Calculated properties

Si2GeSn (P2/m), +1.5% biaxial strain in the (010) plane; HSE06 (remark: doubtful: the step to a band edge, which was taken from another method's bands, may not hold here); computed E_g: 0.00 eV
Sn4SeS3 (P-1); rev-vdW-DF2; formation energy per atom: -0.56 eV atom⁻¹
S (P3221), +1.5% biaxial strain in the (11-20) plane; HSE06+D3 (remark: doubtful); CBM effective mass: 0.90 m_0
NiTiO3 (R32), -4.5% biaxial strain in the (0001) plane; PBEsol (remark: not the ground state); magnetic moment per atom: 0.40 μB/atom [measured: unstrained NiTiO3 (R-3): saturation moment per atom 0.446 μB (in a saturating field, 1.5 K, pulsed-field magnetisation)]
ZnMgPb2Se4 (Pmmm), on the lattice of Pb2CdZnSe4; r2SCAN; electronic DOS in a window of about ±0.2 eV centered on the Fermi energy: 0.130 states/eV per atom
AlZnCuSc (F-43m); HSE12; electronic DOS in a window of about ±0.2 eV centered on the Fermi energy: 0.224 states/eV per atom; average band velocity magnitude at E_F: 10.45 10⁵ m/s; polycrystalline shear modulus in the Voigt-Reuss-Hill approximation: 54.46 GPa; isotropic Young's modulus in the Voigt–Reuss–Hill (VRH) scheme: 138.0 GPa; elastic tensor component C11: 141.8 GPa; elastic tensor component C12: 77.28 GPa
VAgO3 (R-3); r2SCAN; mean atomic volume: 11.9 Å³ per atom [measured: VAgO3 (C2/c): volume 14.08 Å³/atom (diffraction)]
PtCoBa2N (P4/mmm), at 2 GPa; HISS; computed E_g: 0.00 eV